K2MgV2O7 (P42/mnm): theory against experiment

Volume: calculated: r2SCAN+U 16.58 Å³/atom; r²SCAN 16.56 Å³/atom | measured: 16.62 Å³/atom (diffraction)